Simulation summary

| formula | space group | case | observed | method | remark | electron affinity [eV] |
|---|---|---|---|---|---|---|
| LaH2Cl | R-3m | two-dimensional structure, 1-layer | - | HSE06+D3 | - | 3.4 |
| AgMnBr3(110) surface | C2/m | thickness t = 11.5 Å | - | SOGGA | - | 4.4 |
| GaSiO3 | P-31m | (11-20) surface, 9.4 Å film | - | DFT (r2SCAN) | - | 3.8 |
| indium tantalate(100) surface | Cmmm | thickness t = 6.8 Å | - | r2SCAN+D3(BJ)-ATM | - | 5.7 |
| HfZr3S8 | R-3m | sheet, 1 layer | - | HSE12 | - | 5.0 |
| CoOsF6(11-20) surface | R-3 | thickness t = 7.8 Å | - | r2SCAN+rVV10 | - | 6.1 |
| ZrSe2 | R-3m | sheet, 1 layer | ZrSe2 (P-3m1): electron affinity = 5.02 eV ((001) face, photoemission threshold minus known band gap) | N12-SX | - | 4.8 |
| ordered Mg0.4Cd0.2Zn0.4S(100) surface | I-4m2 | thickness t = 7.8 Å | - | HSEsol | - | 3.4 |
| tin sesquioxide | - | antimony-for-tin substitution (6-fold site) in a sheet, 1 of 12 replaced | - | WC | doubtful | 4.1 |
| ordered Ga0.25Al0.75P0.5As0.5(11-20) surface | P3m1 | thickness t = 3.9 Å | - | DFT (r2SCAN) | - | 3.6 |
| OsTlO3(11-20) surface | R-3 | thickness t = 10.9 Å | - | hybrid DFT (HSE06) | - | 4.3 |
| Ag2TeI4(100) surface | I4/m | thickness t = 12.0 Å | - | DFT (r2SCAN) | - | 5.1 |
| MgSnSi2O6 | R3 | two-dimensional structure, 1-layer | - | HSE06+D3 | doubtful | 0.7 |
| dirubidium tetrachlorochromate(100) surface | I4/mmm | thickness t = 9.9 Å | - | HSE12s | doubtful | 2.5 |
| RhPoBr | - | two-dimensional structure | - | TM | - | 3.9 |
| ordered MoS1.4Se0.2Te0.4 | - | iodine-for-tellurium substitution (site 2 of 2) in a sheet, doped with 25% iodine | - | DFT (r2SCAN) | doubtful | 4.4 |
| BaSI(010) surface | C2/m | thickness t = 9.5 Å | - | hybrid DFT (HSE06) | - | 2.5 |
| BaCuAs(100) surface | I4_1md | thickness t = 4.4 Å | - | DFT (r2SCAN) | - | 1.2 |
| BeZnS2 | Cm | (010) surface, 7.2 Å film | - | r2SCAN+D4 | - | 3.0 |
| SC16 gallium(III) arsenide(001) surface | Pa-3 | thickness t = 10.4 Å | GaAs (cubic, F-43m): electron affinity = 4.07 eV | WC | - | 4.1 |
| LiLaAg2P2 | - | (10-10) film, about 15 Å thick (on the ordered crystal's own axes), with Au for the outermost Ag | - | hybrid DFT (HSE06) | - | 3.2 |
| magnesium sulphate(110) surface | I4_1/amd | thickness t = 4.7 Å | - | DFT-PBEsol | - | 2.9 |
| Ga3Al2PAs4 | Cm | (010) surface, 6.0 Å film | - | WC | - | 4.8 |
| Sr2Zn2GeSn | P-6m2 | (11-20) surface, 8.9 Å film | - | DFT-PBEsol | - | 3.3 |
| 2H-aluminium phosphide(11-20) surface | - | thickness t = 3.9 Å | - | revTPSS | - | 3.7 |
| ordered GaSe0.5S0.5 | - | antimony-for-selenium substitution in a sheet, 1 of 8 replaced | - | HISS | doubtful | 5.4 |
| PbF3(001) surface | Fm-3m | thickness t = 13.5 Å | - | DFT (LDA) | - | 6.6 |
| ordered Si0.5Sn0.5(001) surface | I2_13 | H-passivated thin film, t = 7.1 Å | - | DFT (r2SCAN) | - | 3.9 |
| Li3YAs2 | - | (10-10)-oriented film, film thickness ~11 Å, plane indexed on the ordered lattice, Na replacing the outermost Li atoms | - | hybrid DFT (HSE06) | - | 2.6 |
| RbAgHgSe2 | C2/m | (010) surface, 4.4 Å film | - | hybrid DFT (HSE06) | - | 2.7 |
| RbScHgBr6(11-20) surface | P312 | thickness t = 14.1 Å | - | DFT (r2SCAN) | - | 4.5 |
| Bi2PoSe2 | R3m | sheet, 2 layers | - | rVV10 | doubtful | 5.9 |